CdCl2-type nickel chloride (space group R3̄m), under biaxial strain of -3% in the (0001) plane; LDA (VWN)+U (remark: doubtful); electron band mass 1.72 m_e
BaSrTi2O6 (space group P4mm); PBEsol; electron band mass 0.56 m_e
CuS2 (space group P63/mmc); LDA (remark: doubtful); near-Fermi-level density of states (DOS, window half-width ≈ 0.2 eV) 0.478 states/eV per atom
NiTi2 (space group Fm-3m); SevenNet-l3i5 (machine-learned potential); compression modulus 86 GPa
Ba₃ZrTi₂O₉ (space group Amm2); PBE; theoretical minimum direct band gap 2.635 eV
ordered Mo₀.₂₅W₀.₇₅ (space group Fm3̄m); PBE; volume 16.0 A^3/atom
Mo₃ReS₈ (space group P6̄m2); PBE+D3(BJ); volume 17.1 A^3/atom
BaSb₂Te₄, two-dimensional crystal; rVV10; E_vac − E_VBM 5.54 eV
BaSrHfTiO6 (space group P4/mmm); MACE-MPA-0+D3(BJ) (machine-learned potential); formation energy -3.47 eV per atom
SnSi₂O₆ (space group C222); PBEsol; a-axis length 5.213 Å; lattice constant b 9.537 Å; c 5.867 Å; density 3.084 g/cm³; average nearest-neighbor distance ⟨d_NN⟩ 1.652 Å
Ca2CdZnO4 (space group Cm); PBE; density 4.272 g/cm³; average nearest-neighbor distance ⟨d_NN⟩ 2.120 Å; a-axis length 12.06 Å; lattice constant b 3.747 Å; c 6.506 Å; conventional unit cell angle β 121.6 deg
LaLuZr₂O₇ (space group Imma); PBEsol; a-axis length 7.450 Å; lattice constant b 7.457 Å; c 10.57 Å; density 6.883 g/cm³; average nearest-neighbor distance ⟨d_NN⟩ 2.128 Å
CaSnTi₂O₆ (space group P4/mmm); MACE-MPA-0 (machine-learned potential) (remark: without LO-TO splitting); highest Γ-point phonon frequency 738 1/cm
Ag₂PdSn (space group Pm); revPBE (remark: doubtful: it includes the strain energy of another functional's geometry); formation energy -0.12 eV per atom
NiAs-type PtSn (space group P6₃/mmc), uniaxial strain ∥ [0001]: -1.5%; rev-vdW-DF2; volume 21.2 A^3/atom [observed: unstrained PtSn (P63/mmc): volume = 19.91 Å³/atom (diffraction)]
vanadyl molybdate (VMoO₅) (space group I4mm), in the unit cell of HfMoO₅; revTPSS; near-Fermi-level density of states (DOS, window half-width ≈ 0.2 eV) 0.371 states/eV per atom
CaLu2ZrCu4 (space group R-3m), +1.5% uniaxial strain along [0001], other dimensions held; PBEsol; near-Fermi-level density of states (DOS, window half-width ≈ 0.2 eV) 0.764 states/eV per atom
BiSbTe3, sheet; PBE; formation energy -0.17 eV per atom
MnCoNi₆ (space group Pmm2); PBE; maximum distance from Ni to its first-shell neighbors 2.578 Å
Cs₂NaCl₃ (space group P3̄m1); PET-MAD-S 1.6 (machine-learned potential); lowest optical phonon frequency at Γ (imaginary shown as negative) 44.17 1/cm
CsCuF₂ (space group R3̄m); PBEsol+U; electron band mass 0.43 m_e
CoZnAsBr (space group R3m); PET-MAD-S 1.6 (machine-learned potential); volume 20.7 A^3/atom
SnSi₆C₇ (space group R3m), uniaxial strain ∥ [112̄0]: -1.5%; GFN1-xTB (tight binding) (remark: doubtful); electron band mass 0.74 m_e
Fe₂CoNi (space group Fm3̄m); SevenNet-l3i5 (machine-learned potential) (remark: without LO-TO splitting); highest Γ-point phonon frequency 253 1/cm
Mo2N (space group R-3m), -1.5% biaxial strain in the (0001) plane; PBE; ε_zz (z normal to the (0001) plane) 1.280 %
ordered PbZr₀.₅Ti₀.₅O₃ (space group P4mm), under biaxial strain of -3% in the (100) plane; PET-MAD-S 1.6+D3(BJ) (machine-learned potential); strain energy 17.86 meV atom⁻¹; average in-plane normal stress (+ tensile, − compressive) -7.572 GPa
LaB₁₂Pb (space group P4/mmm); MACE-MPA-0 (machine-learned potential); G_Hill 91.86 GPa; Young's modulus (Voigt–Reuss–Hill average) 236.2 GPa; elastic modulus C11 372.1 GPa; elastic modulus C12 89.42 GPa; elastic modulus C13 87.86 GPa; elastic modulus C33 380.4 GPa
Re2SSeTe2 (space group P3m1); LDA; near-Fermi-level density of states (DOS, window half-width ≈ 0.2 eV) 0.928 states/eV per atom
hexagonal potassium antimonide; GLLB-SC (remark: doubtful); orientationally averaged effective hole mass (harmonic average) 2.094 m_e
AlBN₂ (space group R3m); PET-MAD-S 1.6 (machine-learned potential); lowest optical phonon frequency at Γ (imaginary shown as negative) 320.3 1/cm
spinel cadmium indate; TPSS (remark: doubtful: it includes the strain energy of another functional's geometry); formation energy -1.49 eV per atom
HfZr₂N₃ (space group Cmcm), under biaxial strain of -3% in the (001) plane; PBEsol; volume 11.1 A^3/atom